DFT results

Formula & Symmetry & System & Theory & Remark & Result & lab value \\
\hline
Co$_2$Fe$_3$ & C2/m & -1.2% biaxial strain in the (001) plane & DFT (PBEsol) & without LO-TO splitting & top zone-centre optical mode 320 cm-1 & - \\
1T-HfS2 & P-3m1 & +1% biaxial strain in the (0001) plane & PET-OMat-S+D3(BJ) (machine-learned potential) & - & lowest zone-centre optic mode frequency (negative when imaginary) 141.9 cm-1 & - \\
Ga$_2$Se$_2$Te & R$\bar{3}$m & +1% biaxial strain in the (0001) plane, other dimensions held & DFT-LDA & - & lowest zone-centre optic mode frequency (negative when imaginary) -41.78 cm-1 & - \\
Cu3Au-type Pt$_3$Cd & - & -0.8% biaxial strain in the (001) plane & GAM & - & V/N 16.8 A^3/atom & - \\
Mg$_3$Se$_2$Te & Imm2 & - & HSE06 hybrid DFT & - & CBM effective mass 0.20 m₀ & - \\
pyrochlore indium germanate & - & - & MN12-SX & - & calculated E$_g$ (direct) 2.246 eV & In2Ge2O7 (C2/m): band gap = 4.43 eV \\
ScKTe$_2$ & R3m & - & B1WC & - & calculated E$_g$ (direct) 2.138 eV & - \\
CaLaAuCu & P3m1 & - & DFT (PBEsol) & without LO-TO splitting & top zone-centre optical mode 224 cm-1 & - \\
GaB$_3$Sb$_2$As$_2$ & Cm & +1% uniaxial strain along [010] & LC-ωPBE & - & calculated E$_g$ (direct) 5.562 eV & - \\
LuSc$_3$O$_6$ & R3 & - & DFT (PBEsol) & - & mean electronic dielectric constant ε$_∞$ 4.708; long-wavelength index of refraction (isotropic average) 2.170; birefringence (n$_e$ − n$_o$) -0.077 & - \\
Zr$_3$W$_2$ & I4/mmm & on the lattice of Ta3W2 & DFT (PBEsol) & without LO-TO splitting & top zone-centre optical mode 241 cm-1 & - \\
ordered Cd$_{0.2}$Hg$_{0.2}$Zn$_{0.6}$S$_{0.6}$Te$_{0.4}$ & Cm & - & r²SCANh & - & calculated bandgap energy 1.24 eV & - \\
2H delafossite copper aluminum oxide & - & - & HSEsol & - & lowest zone-centre optic mode frequency (negative when imaginary) 71.57 cm-1 & - \\
HgAlSI & P3m1 & - & rVV10 & - & lowest zone-centre optic mode frequency (negative when imaginary) 20.61 cm-1 & - \\
Cu2ZnTiS4 & I-42m & - & HSE06 hybrid DFT & - & V/N 19.2 A^3/atom & - \\
ScHf$_2$N$_3$ & P$\bar{3}$m1 & - & PET-MAD-S 1.6 (machine-learned potential) & without LO-TO splitting & top zone-centre optical mode 518 cm-1 & - \\
Ga$_2$At$_3$ & I4$_1$/amd & +1.5% biaxial strain in the (110) plane, other dimensions held & HSE06 hybrid DFT & doubtful & DOS within ~0.2 eV of E$_F$ 0.106 states/eV per atom & - \\
Ag$_2$ZnSiSe$_2$S$_2$ & Pc & - & DFT (PBEsol) & - & bulk elastic modulus 65 GPa & - \\
TaVW$_2$ & Imm2 & - & DFT (PBEsol) & - & Poisson's ratio from the Hill-averaged bulk and shear moduli 0.347; longitudinal acoustic velocity (polycrystalline average) 4.816 km/s; polycrystalline shear wave velocity 2.331 km/s; Debye temperature from elastic wave velocities 313.2 K & - \\
Sc$_2$HfO & Cmmm & - & DFT (PBEsol) & - & DOS within ~0.2 eV of E$_F$ 0.855 states/eV per atom; Fermi-surface average of v$_F$ 3.008 10⁵ m/s; Voigt–Reuss–Hill shear modulus 60.95 GPa; Hill Young's modulus E$_H$ 153.5 GPa; intraband plasma frequency ω$_p$ (isotropic average) 3.893 eV; direction-averaged ρλ 11.92 10⁻¹⁶ Ω m² & - \\
Sn$_2$SiS$_3$Se$_3$ & P3m1 & - & rVV10 & - & elastic constant C$_{13}$ 15.19 GPa; elastic constant C$_{33}$ 34.49 GPa; elastic constant C$_{44}$ 8.06 GPa; Poisson's ratio from the Hill-averaged bulk and shear moduli 0.288 & - \\
CSi$_7$ & R3m & - & MS2 & - & DOS within ~0.2 eV of E$_F$ 0.023 states/eV per atom & - \\
NaMg$_2$AlS$_4$ & I$\bar{4}$2m & +2.4% biaxial strain in the (100) plane & DSH & - & calculated bandgap energy 5.34 eV & - \\
CuInSSe & I2$_1$2$_1$2$_1$ & - & HSE06 hybrid DFT & - & calculated bandgap energy 1.08 eV & CuInSSe (alloy, I-42d): band gap = 1.2 eV \\
GaAl$_6$P$_6$As & R3m & - & HSE06 hybrid DFT & without LO-TO splitting & top zone-centre optical mode 492 cm-1 & - \\
Ca6Se3O2 & C2/m & - & PET-MAD-S 1.6 (machine-learned potential) & - & lowest zone-centre optic mode frequency (negative when imaginary) 46.41 cm-1 & - \\
Ta$_4$Nb$_7$Mo & I4/mmm & - & HSE06 hybrid DFT & - & E$_f$ -0.02 eV/atom & - \\
In2NiCu & P4/mmm & on the lattice of Mg2NiCu & DFT-LDA & - & DOS within ~0.2 eV of E$_F$ 0.236 states/eV per atom; Fermi-surface average of v$_F$ 10.38 10⁵ m/s & - \\
LaGa$_2$Si$_2$ & P$\bar{3}$m1 & - & PET-OMat-S (machine-learned potential) & - & bulk elastic modulus 62 GPa & - \\
AuCu$_3$Li$_4$ & P4/mmm & - & r2SCAN meta-GGA & without LO-TO splitting & top zone-centre optical mode 467 cm-1 & - \\
Ta$_2$Nb$_3$HfC$_6$ & P3m1 & - & MACE-MPA-0 (machine-learned potential) & - & V/N 11.5 A^3/atom & - \\
rubidium hexafluorobromate (RbBrF$_6$) & R$\bar{3}$m & - & DFT-LDA & - & calculated E$_g$ (direct) 4.011 eV & - \\